Calculated properties

At the DFT (PBEsol) level, RuCu3Al4 (space group Cmmm) shows a ΔH_f of -0.37 eV/atom.
At the DFT-LDA level, Mg2Co2Sn (space group P4/mbm) shows a mean density of states in a window of roughly ±0.2 eV centred on E_F of 0.739 states/eV per atom, a spin polarization near E_F of 13.49 % and a maximum site-projected spin moment of 0.427 μ_B.
Experiment gives MoF6 (Pnma) a volume of 14.16 Å³/atom (diffraction). According to vdW-DF2, MoF6 (molybdenum(VI) fluoride) (space group R-3) has an atomic volume of 13.2 A^3/atom.
In the lab, CH6N4O4 (P21/c) at ambient pressure shows a volume of 9.09 Å³/atom (296 K, diffraction). According to HSE06+D3, CH6N4O4 (space group P21/c) (at 6 GPa) has an atomic volume of 7.4 A^3/atom.
Experiment gives Ba2In2O5 (Ima2) an optical gap of 2.94 eV (at an unstated temperature, by diffuse reflectance spectroscopy, on a polycrystal). At the r2SCANh level, orthorhombic barium indium oxide shows a calculated energy band gap of 2.09 eV.
According to PET-MAD-S 1.6 (machine-learned potential), Zr5W2 (space group R-3m) (remark: doubtful: the cells may differ in a second way, such as a distortion that only some of them made, so their differences needn't come from the stated change) has an elastic stiffness c44 of 8.56 GPa.
In the lab, DyHO2 (P21/m) shows an ordered moment of 9.4 μB (monoclinic, for Dy, 4.2 K). According to PBEsol+SOC, DyHO2 (space group P21/m) has a maximum site-projected spin moment of 4.755 μ_B and a max. abs. orbital moment on a single atom of 2.653 μ_B.
At the DFT (PBEsol) level, CdHgGe2P3As (space group P1) shows an energy at which optical absorption first reaches 10 per micrometre of 1.383 eV, a reflectance R at λ = 589 nm of 43.09 %, a n(589 nm) of 3.858, a k (589 nm) of 1.875, a n(193 nm) of 1.262 and a k (193 nm) of 2.391.